MACE-MPA-0 (machine-learned potential) gives CuAu-I GaAlAs₂ an average volume per atom of 23.6 A^3/atom.
DFT-PBE predicts that TiHf₂N₃ (P3̄m1) has an average volume per atom of 11.0 A^3/atom.
PBE+U predicts that LiMn2O2F3 (Cmcm) has an average volume per atom of 12.3 A^3/atom.
optB86b-vdW predicts that HfO2 (Pca21) has an average volume per atom of 11.0 A^3/atom. In the lab, HfO2 (P21/c) shows a volume of 11.53 Å³/atom (diffraction).
SevenNet-l3i5+D3(BJ) (machine-learned potential) gives Bi₂Sb₄SeTe₈ (Cm) (under biaxial strain of +4.5% in the (100) plane) an average volume per atom of 32.6 A^3/atom.
DFT (r2SCAN) predicts that Nb₂TaAsO₁₀ (Pm) has an average volume per atom of 13.3 A^3/atom.
MACE-MPA-0 (machine-learned potential) gives NaBSe₂ (Amm2) an average volume per atom of 25.4 A^3/atom.
PET-OMAD-S (machine-learned potential) predicts that HfZr3N4 (P-3m1) (P-3m1 order with 25% unlike pairs) has an average volume per atom of 11.6 A^3/atom.
DFT-PBE predicts that orthorhombic PtSi (Pnma) (-1% uniaxial strain along [010]) has an average volume per atom of 15.3 A^3/atom. In experiments on unstrained PtSi (Pnma), the volume is 14.95 Å³/atom (diffraction).
PET-OMat-S (machine-learned potential) gives GeTi₃O₈ (Cmmm) an average volume per atom of 10.5 A^3/atom.
MACE-MPA-0 (machine-learned potential) predicts that Ge₃SnTi₂O₉ (P4/mmm) has an average volume per atom of 12.3 A^3/atom.
DFT (LDA) gives ZrHfBr₃Cl₃ (P31m) (under 1.5 GPa) an average volume per atom of 24.4 A^3/atom.
DFT (r2SCAN) predicts that TiNiGePb (Pmn2₁) has an average volume per atom of 18.4 A^3/atom.
PET-OMat-S (machine-learned potential) gives V₃Al₃N₈ (P6̄) an average volume per atom of 12.6 A^3/atom.
PET-OMAD-S+D3(BJ) (machine-learned potential) gives Ga₃InSe₄ (P3m1) (uniaxially strained by +2.4% along [112̄0]) an average volume per atom of 24.1 A^3/atom.
PET-OMat-S (machine-learned potential) gives HgPb₅S₆ (P6̄m2) an average volume per atom of 32.0 A^3/atom.